Simulation summary

- GaAlO3 (R3m, #160), uniaxially strained by -3% along [1-100]: PBE+D3(BJ) lattice parameter a 2.960 Å, c-axis lattice parameter 20.08 Å, ρ_calc 4.632 g cm⁻³, average nearest-neighbor distance ⟨dNN⟩ 1.842 Å, distance from gallium to the closest atom in its first coordination shell 1.831 Å, longest Ga–neighbour distance in the first coordination sphere 1.840 Å
- Mg2GeO2S2 (Cm, #8): GGA-PBEsol lattice parameter a 11.60 Å, lattice parameter b 6.701 Å, c-axis lattice parameter 5.453 Å, ρ_calc 3.409 g cm⁻³, average nearest-neighbor distance ⟨dNN⟩ 2.011 Å, β (conventional cell) 91.64 °
- PbCdSeTe (R3m, #160), uniaxially strained by +0.8% along [0001]: r²SCAN lattice parameter a 4.315 Å, c-axis lattice parameter 21.38 Å, ρ_calc 7.603 g cm⁻³, average nearest-neighbor distance ⟨dNN⟩ 2.987 Å, distance from selenium to the closest atom in its first coordination shell 2.885 Å, longest Se–neighbour distance in the first coordination sphere 3.119 Å
- MnFeF4 (P-4m2, #115): PBE+U lattice parameter a 3.689 Å, c-axis lattice parameter 5.331 Å
- In2SbAs (P-4m2, #115), uniaxially strained by +1.5% along [001]: GGA-PBE lattice parameter a 4.519 Å, c-axis lattice parameter 12.98 Å, ρ_calc 5.342 g cm⁻³, average nearest-neighbor distance ⟨dNN⟩ 2.766 Å, distance from antimony to the closest atom in its first coordination shell 2.846 Å, longest Sb–neighbour distance in the first coordination sphere 2.849 Å
- Cd3Al2SnO8 (Cm, #8): r²SCAN lattice parameter a 18.06 Å, lattice parameter b 3.284 Å, c-axis lattice parameter 5.830 Å, ρ_calc 6.177 g cm⁻³, average nearest-neighbor distance ⟨dNN⟩ 1.976 Å, β (conventional cell) 97.32 °
- Be4ReGa (F-43m, #216), uniaxially strained by +3% along [111]: GGA-PBEsol lattice parameter a 6.185 Å, ρ_calc 8.204 g cm⁻³, average nearest-neighbor distance ⟨dNN⟩ 2.254 Å, distance from rhenium to the closest atom in its first coordination shell 2.521 Å, longest Re–neighbour distance in the first coordination sphere 2.686 Å, mean transverse strain ε_trans -1.153 %
- Sn5Cu3O8 (P4mm), -2.25% biaxial strain in the (001) plane: rev-vdW-DF2 lattice parameter a 3.748 Å, c-axis lattice parameter 18.39 Å, ρ_calc 5.863 g cm⁻³, average nearest-neighbor distance ⟨dNN⟩ 2.095 Å, distance from oxygen to the closest atom in its first coordination shell 1.920 Å, longest O–neighbour distance in the first coordination sphere 2.237 Å
- AlBN2 (Cm, #8): rev-vdW-DF2 lattice parameter a 13.48 Å, lattice parameter b 2.716 Å, c-axis lattice parameter 7.034 Å, ρ_calc 2.908 g cm⁻³, average nearest-neighbor distance ⟨dNN⟩ 1.593 Å, β (conventional cell) 118.9 °
- CoNiTi2O6 (R3, #146), uniaxially strained by +0.5% along [0001]: GGA-PBEsol lattice parameter a 5.004 Å, c-axis lattice parameter 13.71 Å, ρ_calc 5.182 g cm⁻³, average nearest-neighbor distance ⟨dNN⟩ 1.905 Å, distance from titanium to the closest atom in its first coordination shell 1.875 Å, longest Ti–neighbour distance in the first coordination sphere 2.095 Å
- Ru2Co2PtAl5 (P4mm, #99), uniaxially strained by -2.4% along [001]: GGA-PBE lattice parameter a 3.007 Å, c-axis lattice parameter 14.28 Å, ρ_calc 8.357 g cm⁻³, average nearest-neighbor distance ⟨dNN⟩ 2.534 Å, distance from platinum to the closest atom in its first coordination shell 2.626 Å, longest Pt–neighbour distance in the first coordination sphere 3.007 Å
- TiO2 (P3221, #154), biaxial ε∥ = -1.5%, (0001) plane: GGA-PBEsol lattice parameter a 5.627 Å, c-axis lattice parameter 6.388 Å, ρ_calc 2.272 g cm⁻³, average nearest-neighbor distance ⟨dNN⟩ 1.805 Å, distance from titanium to the closest atom in its first coordination shell 1.805 Å, longest Ti–neighbour distance in the first coordination sphere 1.805 Å; vs observed: unstrained TiO2 (tetragonal): density 4.23 g/cm³ (298 K)
- WMoS4 (P-3m1, #164): PBE+D3(BJ) lattice parameter a 3.152 Å, c-axis lattice parameter 24.23 Å, ρ_calc 6.500 g cm⁻³, average nearest-neighbor distance ⟨dNN⟩ 2.404 Å, distance from tungsten to the closest atom in its first coordination shell 2.407 Å, longest W–neighbour distance in the first coordination sphere 2.407 Å
- Zr3TaFe2B (Fd-3m, #227): GGA-PBE lattice parameter a 12.32 Å
- PbSnSTe (R3m, #160), biaxial ε∥ = -1.2%, (0001) plane: GGA-PBEsol lattice parameter a 4.259 Å, c-axis lattice parameter 21.32 Å, ρ_calc 7.225 g cm⁻³, average nearest-neighbor distance ⟨dNN⟩ 2.963 Å, distance from lead to the closest atom in its first coordination shell 2.971 Å, longest Pb–neighbour distance in the first coordination sphere 3.181 Å
- Co2WMoO8 (P2, #3): GGA-PBE lattice parameter a 4.648 Å, lattice parameter b 5.718 Å, c-axis lattice parameter 4.954 Å, ρ_calc 6.630 g cm⁻³, average nearest-neighbor distance ⟨dNN⟩ 1.892 Å, β (conventional cell) 90.57 °
- Pt3Cu2Hg3 (P4mm, #99), biaxial ε∥ = -0.5%, (001) plane: GGA-PBEsol lattice parameter a 4.038 Å, c-axis lattice parameter 7.938 Å, ρ_calc 16.86 g cm⁻³, average nearest-neighbor distance ⟨dNN⟩ 2.723 Å, distance from mercury to the closest atom in its first coordination shell 2.807 Å, longest Hg–neighbour distance in the first coordination sphere 3.140 Å
- Ga3Al3P4As2 (Pmm2, #25), uniaxially strained by +1% along [010]: GGA-PBE lattice parameter a 3.950 Å, lattice parameter b 3.991 Å, c-axis lattice parameter 16.64 Å, ρ_calc 3.568 g cm⁻³, average nearest-neighbor distance ⟨dNN⟩ 2.409 Å, distance from gallium to the closest atom in its first coordination shell 2.402 Å
- CaInCrF6 (P321): PBE+U lattice parameter a 9.856 Å, c-axis lattice parameter 5.333 Å
- In3GaSe3S (P3m1, #156), biaxial ε∥ = -0.5%, (0001) plane: PBE+D3(BJ) lattice parameter a 3.909 Å, c-axis lattice parameter 16.48 Å, ρ_calc 5.202 g cm⁻³, average nearest-neighbor distance ⟨dNN⟩ 2.582 Å, distance from indium to the closest atom in its first coordination shell 2.545 Å, longest In–neighbour distance in the first coordination sphere 2.796 Å
- Pd2Ni2SiGe3 (Pm, #6): GGA-PBEsol lattice parameter a 5.484 Å, lattice parameter b 3.485 Å, c-axis lattice parameter 5.954 Å, ρ_calc 8.408 g cm⁻³, average nearest-neighbor distance ⟨dNN⟩ 2.383 Å, β (conventional cell) 90.22 °
- InAl5N6 (Cm, #8), biaxial ε∥ = +1.2%, (100) plane: r²SCAN lattice parameter a 11.55 Å, lattice parameter b 3.204 Å, c-axis lattice parameter 7.623 Å, ρ_calc 4.072 g cm⁻³, average nearest-neighbor distance ⟨dNN⟩ 1.911 Å, distance from indium to the closest atom in its first coordination shell 2.097 Å
- In2GaAlN4 (Cm): GGA-PBE lattice parameter a 12.36 Å, lattice parameter b 3.361 Å, c-axis lattice parameter 5.866 Å, ρ_calc 5.886 g cm⁻³, average nearest-neighbor distance ⟨dNN⟩ 1.989 Å, β (conventional cell) 117.7 °
- TaO2F (P42/mmc, #131), at 1.5 GPa: GGA-PBE lattice parameter a 3.968 Å, c-axis lattice parameter 7.751 Å, ρ_calc 6.313 g cm⁻³, average nearest-neighbor distance ⟨dNN⟩ 1.961 Å, distance from tantalum to the closest atom in its first coordination shell 1.938 Å, longest Ta–neighbour distance in the first coordination sphere 1.984 Å
- InAl3P2As2 (R3m, #160), biaxial ε∥ = -0.75%, (0001) plane: GGA-PBEsol lattice parameter a 3.985 Å, c-axis lattice parameter 78.95 Å, ρ_calc 3.740 g cm⁻³, average nearest-neighbor distance ⟨dNN⟩ 2.411 Å, distance from arsenic to the closest atom in its first coordination shell 2.445 Å, longest As–neighbour distance in the first coordination sphere 2.622 Å
- Nb4C3Hf (P63/mmc), +1.5% biaxial strain in the (0001) plane: GGA-PBEsol lattice parameter a 3.170 Å, c-axis lattice parameter 25.13 Å, ρ_calc 8.904 g cm⁻³, average nearest-neighbor distance ⟨dNN⟩ 2.315 Å, distance from niobium to the closest atom in its first coordination shell 2.170 Å, longest Nb–neighbour distance in the first coordination sphere 2.248 Å
- monoclinic LaNbO4, biaxial ε∥ = +1%, (010) plane: GGA-PBEsol lattice parameter a 7.321 Å, lattice parameter b 11.33 Å, c-axis lattice parameter 5.209 Å, ρ_calc 5.955 g cm⁻³, average nearest-neighbor distance ⟨dNN⟩ 1.980 Å, distance from niobium to the closest atom in its first coordination shell 1.856 Å; vs observed: LaNbO4 (C2/c): a = 7.358, b = 11.538, c = 5.213 Å (single crystal, single-crystal X-ray diffraction, on the paper's own axes); unstrained LaNbO4 (monoclinic, C2/c): density 5.906 g/cm³ (powder, X-ray density, XRD unit cell)
- GaSe, isolated sheet: GGA-PBEsol lattice parameter a 3.741 Å, average nearest-neighbor distance ⟨dNN⟩ 2.445 Å, distance between the outermost atomic planes 4.780 Å, distance from selenium to the closest atom in its first coordination shell 2.458 Å, longest Se–neighbour distance in the first coordination sphere 2.458 Å
- Ga3AlAs4 (R3m, #160): GGA-PBEsol lattice parameter a 4.008 Å, c-axis lattice parameter 39.25 Å, ρ_calc 4.889 g cm⁻³, average nearest-neighbor distance ⟨dNN⟩ 2.452 Å, distance from arsenic to the closest atom in its first coordination shell 2.450 Å, longest As–neighbour distance in the first coordination sphere 2.461 Å
- Ga5AlP6 (C222, #21), biaxial ε∥ = +2.4%, (001) plane: r²SCAN lattice parameter a 5.588 Å, lattice parameter b 16.76 Å, c-axis lattice parameter 5.340 Å, ρ_calc 3.728 g cm⁻³, average nearest-neighbor distance ⟨dNN⟩ 2.383 Å, distance from gallium to the closest atom in its first coordination shell 2.382 Å
- Ba2TiSnO6 (P4/mmm, #123), biaxial ε∥ = +3%, (001) plane: GGA-PBE lattice parameter a 4.243 Å, c-axis lattice parameter 8.047 Å, ρ_calc 6.159 g cm⁻³, average nearest-neighbor distance ⟨dNN⟩ 2.214 Å, distance from barium to the closest atom in its first coordination shell 2.880 Å, longest Ba–neighbour distance in the first coordination sphere 3.000 Å
- Ta2WCN2 (Amm2, #38), uniaxially strained by +3% along [010]: GGA-PBE lattice parameter a 2.893 Å, lattice parameter b 9.462 Å, c-axis lattice parameter 5.123 Å, ρ_calc 13.87 g cm⁻³, average nearest-neighbor distance ⟨dNN⟩ 2.076 Å, distance from tantalum to the closest atom in its first coordination shell 2.177 Å